Computed values

With DFT (r2SCAN), we obtain for Ba₂Nb₂O₇ (P-1, No. 2) an optical permittivity ε_opt of 3.32, a lowest zone-center optical phonon frequency of 27 cm-1 and a frequency of the highest optical mode at the Γ point (LO–TO splitting included) of 875 cm-1.

With DFT (r2SCAN), we obtain for ZnInGaO₄ (R3m, No. 160) a κL along a at 300 K (BTE, r2SCAN) of 25.31 W/m-K, a phonon thermal conductivity along b at 300 K from r²SCAN Boltzmann transport calculations of 25.31 W/m-K, a phonon thermal conductivity along the c axis at 300 K from r2SCAN Boltzmann transport calculations of 16.74 W/m-K, a κ-weighted median phonon MFP (r2SCAN, BTE, 300 K) of 135.3 nm, an isotopically pure average lattice thermal conductivity at 300 K (r2SCAN, BTE) of 22.94 W/m-K and a τ_4ph⁻¹/τ_tot⁻¹ for heat-carrying modes (r2SCAN-BTE, T = 300 K) of 6.0 %.

Calculations on Pb2O(SeO4) (C2/m) with AMSET (on r2SCAN's bands) yield a μe in the photodiode of 10.0 cm²/(V s) and a mobility μp of holes in the photodiode material of 1.5 cm²/(V s).

Calculations on Sr2Rh7P6 (P-421m) with Meep, on r2SCAN yield a wire-grid polarization extinction ratio (PER) at 365 nm of 23.8 dB and an optical transmittance of the wire grid at a wavelength of 365 nm of 65 %.

With perturbation theory (r2SCAN), we obtain for CdGe₂O₅ (P-1, No. 2) an AMSET input high-frequency relative permittivity of 3.9.

With r2SCAN+rVV10, we obtain for HfSiO4 (I41/amd) an E_form of -3.51 eV/atom. In experiments on it, the formation enthalpy is -2050 kJ/mol (powder, 298 K, drop solution calorimetry).

With r2SCAN+U, we obtain for TbCrGeO₅ (Pbam, No. 55) a bulk modulus B0 of 189 GPa.

Calculations on CsCl-type SrS with DFT (r2SCAN) yield a crystallographic density Dx of 4.08 g/cc and an energy above the lowest-energy combination of other phases of 303 meV atom⁻¹. As measured, SrS (Fm-3m) has a density of 3.643 g/cm³.

With r2SCAN, for the best-conducting or the mean polarisation, we obtain for Hf4CoGa (F-43m) (remark: above a zero of ε1 at 1.02 eV that is too damped to count) a lowest plasmon energy (best-conducting or mean polarization) of 17.29 eV.

With DFT (r2SCAN), we obtain for Au₂Al₂Sn (P6₃/mmc, No. 194) a net spin moment of 0.00 Bohr magnetons per atom.

Calculations on Ag₂InBS₄ (I-4, No. 82) with HSE06 with independent particles yield an electronic contribution to the relative permittivity from HSE06 bands at the independent-particle level of 5.94 and an absorption coefficient α at λ = 248 nm from the HSE06 band structure of 50.03 per μm.

Calculations on Li₂Ca₃Zn₂P₄ (C2/m, No. 12) with r2SCAN+rVV10 yield a bulk modulus B0 of 54 GPa.

With r2SCAN, on the structure from HSE06, of the electrons alone, at long wavelengths, we obtain for NdCu₃S₃ (R-3, No. 148) a n_r2SCAN of 3.020 and a r²SCAN-calculated refractive index anisotropy Δn of 0.224.

With DFT (r2SCAN), we obtain for a (101)-oriented surface of YVFe₁₁ (Imm2, No. 44) a surface energy per unit area of 2.20 J m-2.

Calculations on olivine MgCoSiO₄ with Boltzmann equation in r2SCAN+U yield a wave-like tunneling fraction of the lattice thermal conductivity at 300 K from the Boltzmann transport equation with r2SCAN+U of 7.00 % and a mean relative phonon linewidth at 300 K (BTE, r2SCAN+U) of 1.60 %.

With DFT (r2SCAN), we obtain for a (102)-oriented surface of LuZnAsO (P4/nmm, No. 129) a surface energy per unit area of 0.75 J m-2.